| crystal | symmetry | system | method | remark | result | lab value |
|---|---|---|---|---|---|---|
| CaFeTaO5 | C2/c | neutral Fe-on-Ca antisite, 32-atom cell | r²SCAN | - | calculated max. energy gap near EF 1.309 eV; calculated HOMO-LUMO energy gap ΔEHL 0.593 eV | - |
| M-type GdTaO4 | C2/c | Sc_{Gd}, 1/4 substitution | HSE | - | calculated max. energy gap near EF 5.524 eV; calculated HOMO-LUMO energy gap ΔEHL 5.524 eV; net spin magnetisation per cell 21 Bohr magnetons; highest spin magnetic moment among all atomic sites 6.936 Bohr magnetons | - |
| orthorhombic AgAlO2 | - | - | HSEsol | - | calculated max. energy gap near EF 2.280 eV; calculated HOMO-LUMO energy gap ΔEHL 2.280 eV | band gap = 2.95 eV (orthorhombic β) |
| Ag1 Ba1 F1 Te1 | P4/nmm | Mn_{Ag}, 1/8 substitution | HSE | - | calculated max. energy gap near EF 2.172 eV; calculated HOMO-LUMO energy gap ΔEHL 0.000 eV; net spin magnetisation per cell 4 Bohr magnetons; highest spin magnetic moment among all atomic sites 4.192 Bohr magnetons | - |
| Al4 N8 Sc3 Y1 | Cm | V_{Al}^0 (site 4 of 4), 48-site supercell | optPBE-vdW | - | calculated max. energy gap near EF 1.222 eV; calculated HOMO-LUMO energy gap ΔEHL 0.000 eV | - |
| Hg2 S4 Si1 | I-4 | S_{Hg}^0 (site 2 of 2), 35-site supercell | HSE | - | calculated max. energy gap near EF 2.059 eV; calculated HOMO-LUMO energy gap ΔEHL 2.059 eV | - |
| I | C2 | neutral I vacancy (site 1 of 4), 24-atom cell | PBE0 | - | calculated max. energy gap near EF 0.833 eV; calculated HOMO-LUMO energy gap ΔEHL 0.676 eV; net spin magnetisation per cell 1 Bohr magnetons; highest spin magnetic moment among all atomic sites 0.150 Bohr magnetons | undoped I2 (orthorhombic): band gap = 1.3 eV (approximate value) |
| CaGe2O5 | Pbam | Ga substituting for Ge (5-fold site), 1 in 8 | GGA-PBEsol | - | calculated max. energy gap near EF 2.909 eV; calculated HOMO-LUMO energy gap ΔEHL 0.000 eV | - |
| In5Ga3Se5S3 | P3m1 | - | RS-DDH | - | calculated max. energy gap near EF 1.444 eV; calculated HOMO-LUMO energy gap ΔEHL 1.444 eV | - |
| Al1 Ga2 N3 | Pm | Mg_{Al} (site 2 of 2), 1/8 substitution | DFT-LDA | - | calculated max. energy gap near EF 2.501 eV; calculated HOMO-LUMO energy gap ΔEHL 0.000 eV | Al1 Ga2 N3 (alloy, P63mc): band gap = 4.09 eV (film, photoluminescence peak) |
| inverse spinel NiAl2O4 | Imma | V_{O}^0 (next to 2 Al and 2 Ni), 28-site supercell | SCAN+rVV10 | - | calculated max. energy gap near EF 0.868 eV; calculated HOMO-LUMO energy gap ΔEHL 0.868 eV | undoped NiAl2O4 (spinel, Fd-3m): optical gap = 3.34 eV (ceramic, 298 K, direct-transition plot, UV-Vis absorption) |
| ceria (CeO2) | Fm-3m | C_{O}, 1/32 substitution | DD-RSH-CAM | - | calculated max. energy gap near EF 1.466 eV; calculated HOMO-LUMO energy gap ΔEHL 1.092 eV; net spin magnetisation per cell 2 Bohr magnetons; highest spin magnetic moment among all atomic sites 0.791 Bohr magnetons | undoped CeO2 (fluorite, Fm-3m): band gap = 3.23 eV (diffuse reflectance) |
| In2 K4 O7 P1 Sc2 | P1 | middle pair | MS-B86bl | - | calculated max. energy gap near EF 1.852 eV; calculated HOMO-LUMO energy gap ΔEHL 1.852 eV | - |
| As7 Ga3 In4 | P1 | V_{In}^0 (site 3 of 4), 28-site supercell | r²SCAN | - | calculated max. energy gap near EF 0.293 eV; calculated HOMO-LUMO energy gap ΔEHL 0.000 eV | - |
| As1 Cs2 Te3 | P21/c | V_{As}^0, 24-site supercell | GW (G₀W₀@r2SCAN) | doubtful | calculated max. energy gap near EF 1.095 eV | - |
| Al7 As1 P6 | Imm2 | Sn_{Al} (site 1 of 4), 1/14 substitution | DFT-LDA | - | calculated max. energy gap near EF 1.354 eV; calculated HOMO-LUMO energy gap ΔEHL 0.000 eV | - |
| Pb3 S4 Sn1 | R-3m | Sn_{Pb}^0 (site 1 of 2), 32-site supercell | HSE | - | calculated max. energy gap near EF 0.467 eV; calculated HOMO-LUMO energy gap ΔEHL 0.467 eV | - |
| Bi2 In1 Sb3 Te9 | P3m1 | V_{Te}^0 (site 4 of 9), 45-site supercell | HSE06+D3(BJ) | - | calculated max. energy gap near EF 0.458 eV; calculated HOMO-LUMO energy gap ΔEHL 0.458 eV | - |
| In1 Na3 O8 P2 | C2/m | Ge_{P}, 1/8 substitution | r2SCAN0 | doubtful | calculated max. energy gap near EF 3.679 eV | - |
| ordered Ga0.25Al0.75As | I-42m | - | HSE | - | calculated max. energy gap near EF 2.113 eV; calculated HOMO-LUMO energy gap ΔEHL 2.113 eV | Ga0.25Al0.75As (alloy, F-43m): band gap = 2.0 eV (300 K, indirect, Schottky barrier photoresponse) |
| Al2 Mg1 Se4 | P-42m | Se_{Mg}^0, 28-site supercell | HSE | - | calculated max. energy gap near EF 2.111 eV; calculated HOMO-LUMO energy gap ΔEHL 2.111 eV | - |
| As1 Mn1 O8 Y2 | I-4m2 | V_{O}^0 (next to 1 Mn), 36-site supercell | RS-DDH | - | calculated max. energy gap near EF 2.960 eV; calculated HOMO-LUMO energy gap ΔEHL 2.960 eV; net spin magnetisation per cell 8 Bohr magnetons; highest spin magnetic moment among all atomic sites 3.131 Bohr magnetons | - |
| La2 N3 O1 Ta1 | Immm | - | revTPSS | - | calculated max. energy gap near EF 0.279 eV; calculated HOMO-LUMO energy gap ΔEHL 0.279 eV | - |
| O6 Sc2 Zn3 | R3m | V_{Zn}^0 (site 2 of 3), 44-site supercell | HSE | - | calculated max. energy gap near EF 2.328 eV; calculated HOMO-LUMO energy gap ΔEHL 1.145 eV; net spin magnetisation per cell 2 Bohr magnetons; highest spin magnetic moment among all atomic sites 0.602 Bohr magnetons | - |
| Ga2 N4 Sc1 Y1 | P2/m | - | r²SCAN | - | calculated max. energy gap near EF 1.817 eV; calculated HOMO-LUMO energy gap ΔEHL 1.817 eV | - |
| ordered In0.6Ga0.4P | C2 | Ga_{P}^0 (site 3 of 3), 30-site supercell | HSE | - | calculated max. energy gap near EF 1.206 eV; calculated HOMO-LUMO energy gap ΔEHL 0.000 eV | - |
| In1 Sb1 | - | - | HSE | - | calculated max. energy gap near EF 0.407 eV; calculated HOMO-LUMO energy gap ΔEHL 0.407 eV | band gap = 0.18 eV (cubic, 300 K) |
| stannite Ag2CdGeSe4 | - | Pb_{Ag}, 1/10 substitution | HSE | - | calculated max. energy gap near EF 1.016 eV; calculated HOMO-LUMO energy gap ΔEHL 0.000 eV | - |
| orthorhombic SiSe2 | - | Pd_{Si}, 1/16 substitution | GW (G₀W₀@r2SCAN) | doubtful | calculated max. energy gap near EF 1.852 eV | undoped SiSe2 (phase not stated): band gap = 2.4 eV |
| ordered AlP0.5Sb0.5 | R3m | - | DFT-LDA | - | calculated max. energy gap near EF 0.415 eV; calculated HOMO-LUMO energy gap ΔEHL 0.415 eV | - |
| B1 Cr1 F6 In1 | P1 | O_{F} (site 4 of 6), dopant: O, 16.7% | OFR2 | - | calculated max. energy gap near EF 1.235 eV; calculated HOMO-LUMO energy gap ΔEHL 1.235 eV | - |
| ordered In0.375Ga0.25Al0.375As | P222 | - | r²SCAN | - | calculated max. energy gap near EF 1.040 eV; calculated HOMO-LUMO energy gap ΔEHL 1.040 eV | - |